First-principles data

- barium lanthanum manganese sulfide BaLa₂MnS₅ (space group I4/mcm): r2SCAN net spin moment 0.00 Bohr magnetons per atom
- MnCO₃ (space group P2/c): r2SCAN+U incompressibility 108 GPa; vs lab value: MnCO3 (rhodochrosite, R-3c): bulk modulus 114 GPa (300 K)
- Be₄Sb₂SiTe₃ (space group I4̄m2), temperature: 300: r2SCAN largest eigenvalue of κ_lat (r2SCAN, phonon BTE, T = 300 K) 60.72 W/m·K, average lattice thermal conductivity κL at 300 K without isotope scattering (Boltzmann transport equation, r2SCAN) 74.20 W/m·K, r2SCAN BTE 4ph share of heat-carrying phonon scattering at T = 300 K 11.1 %, phonon mean free path at 50% cumulative lattice thermal conductivity at 300 K (BTE, r2SCAN) 150.6 nm, a-axis lattice thermal conductivity at 300 K (r2SCAN, phonon BTE) 60.72 W/m·K, r2SCAN lattice thermal conductivity κL in the b direction at 300 K from the phonon Boltzmann equation 60.72 W/m·K
- C40 TaSi₂ (space group P6₂22): r2SCAN+rVV10 V/N 14.3 Å^3/atom; vs lab value: volume 14.47 Å³/atom (diffraction)
- Sr₄GeSiB₄O₁₄ (space group P1): HSE06 calculated bandgap 6.48 eV
- Na₃PO₄ (space group R3c): r2SCAN incompressibility 50 GPa
- Ca3InN (space group Pm-3m): r2SCAN incompressibility 53 GPa
- CuSbTe₂ (space group C2/m): Boltzmann equation in r2SCAN+rVV10 wave-like tunneling fraction of the lattice thermal conductivity at 300 K from the Boltzmann transport equation with r2SCAN 10.67 %, highest-to-lowest directional ratio of lattice thermal conductivity κl at 300 K obtained by solving the BTE with r2SCAN force constants 3.22, smallest eigenvalue of the κL tensor at 300 K (r2SCAN-BTE) 0.54 W/m·K, mean relative phonon linewidth at 300 K (BTE, r2SCAN) 4.31 %, average lattice thermal conductivity at 300 K from the Boltzmann transport equation with r2SCAN 1.21 W/m·K; vs lab value: CuSbTe2 (phase not stated): thermal conductivity 1.34 W/(m K)
- cadmium iridium selenide CdIr₂Se₄ (space group C2/m): r2SCAN ion-clamped dielectric constant (r²SCAN) 17.74
- ilmenite-type CuVO3 (space group R-3): r2SCAN's bands fitted to HSE06's (with spin-orbit coupling) Eg used (HSE06+SOC) 1.70 eV
- Ba₃Si₄P₆ (space group P2₁/m): r2SCAN+rVV10 heat of formation -0.83 eV/atom
- gamma-TeO₂: harmonic phonons in HSE06 (as a correction to r2SCAN's) average phonon frequency (HSE06) 339 cm-1, ZPE (HSE06) 63.0 meV/atom, HSE06-calculated lowest vibrational frequency among modes that double the unit cell (negative for an unstable mode) 37 cm-1, maximum phonon frequency (HSE06) 846 cm-1, average force constant of oxygen (HSE06) 216 N/m, phonon band centre ωav of O at the HSE06 level 418 cm-1